Computed values

DFT (r2SCAN) gives a 2D sheet of ordered GaSe0.5S0.5 in P3m1, no. 156 (1-layer slab) (remark: doubtful) an ionization potential (IP) of 6.42 eV.
DFT (r2SCAN) gives ordered H2Mg0.5Zn0.5O2 in C2/m, no. 12 (remark: doubtful: it includes the strain energy of another functional's geometry) a formation energy of -1.58 eV/atom.
DFT (LDA) predicts that the (101) surface of rutile GeO2 in P42/mnm (4.8 Å film) has an electron affinity (EA) of 5.16 eV.
Measurements on bulk GaPO4 (P3121) find a band gap of 7.1 eV. DFT-PBEsol gives the (100) surface plane of GaPO4 in I-4, no. 82 (thickness t = 7.4 Å) a calculated bandgap energy of 3.18 eV.
DFT-PBE gives Ga substituting for Ge (next to 3 C and 1 Ge) in Ge2SiC in Cm (6.25% Ga) a density of states within about 0.4 eV of the Fermi energy of 0.180 states/eV per atom.
DFT (r2SCAN) gives the (010) surface plane of BiSb3Se3Te3 in Cm, no. 8 (thickness t = 8.3 Å) an electron affinity (EA) of 4.00 eV.
DFT (LDA) gives the (11-20) surface of ScInN2 in R-3m (11.5 Å film) an ionization potential (IP) of 4.23 eV.
DFT-PBEsol predicts that a neutral Nb-on-Ta antisite in ordered Ta0.5Nb0.5C in P4/mmm, no. 123 (32-atom host supercell) has a mean radial shift ⟨Δr⟩ of the defect's first neighbours (negative if inward) of 0.011 Å and a largest displacement magnitude among host-lattice atoms of 0.011 Å.
When MgCl2 (P-3m1) is measured, a = 3.641, c = 5.927 Å (diffraction). PBE+D3(BJ) predicts that β-MgCl2 in P-3m1, no. 164 has a unit-cell parameter a of 3.623 Å and a lattice constant c of 5.857 Å.
AM05 gives a neutral Mg vacancy in half-Heusler LiMgBi in F-43m (24-atom cell) (remark: doubtful) a total magnetization of the cell of 0.204 μ_B and a largest local magnetic moment (spin contribution) of 0.025 μ_B.
PW91 predicts that PbSiC2 in P3m1, no. 156 has an average volume per atom of 14.7 Å³/atom.
DFT-PBEsol gives Si incorporated on the Ge sublattice in YCo2Ge2 in I4/mmm, no. 139 (substituted fraction x = 1/10) a density of states within about 0.4 eV of the Fermi energy of 0.670 states/eV per atom.
DFT-PBE gives Ni incorporated on the Ir sublattice in Ir2Zn11 in I-43m, no. 217 (substituted fraction x = 1/4) a density of states within about 0.4 eV of the Fermi energy of 0.253 states/eV per atom.
Measurements on GeSe (Pnma) find an electron affinity of 4.27 eV (ionisation energy less the band gap). DFT-PBEsol predicts that a 2D sheet of α-GeSe (3 monolayers) has an electron affinity (EA) of 3.71 eV.
DFT-PBE gives Hg2ZnTe3 in Imm2, no. 44 an average volume per atom of 34.2 Å³/atom.
SevenNet-0 (machine-learned potential) gives the (010) surface of ScCu3In2O6 in C2/m (9.8 Å film) an E_surf of 0.73 J/m^2.